DFT results

Pt2YCa [Fm-3m], (110) slab, d_slab = 4.9 Å by HSEsol -> calculated band gap Eg 0.0 eV
ZnCd4Te5 [I-4], (100) slab, d_slab = 10.1 Å by PBEsol -> calculated band gap Eg 1.0 eV; vs lab value: bulk ZnCd4Te5 (alloy, F-43m): band gap 1.57 eV (300 K, optical transmission cut-on)
Zr2ZnIn [I4/mmm], (100) surface, 4.3 Å film by HSE06 -> calculated band gap Eg 0.0 eV
Ir2FeW [I4/mmm], (100) slab, d_slab = 7.7 Å by r2SCAN -> calculated band gap Eg 0.0 eV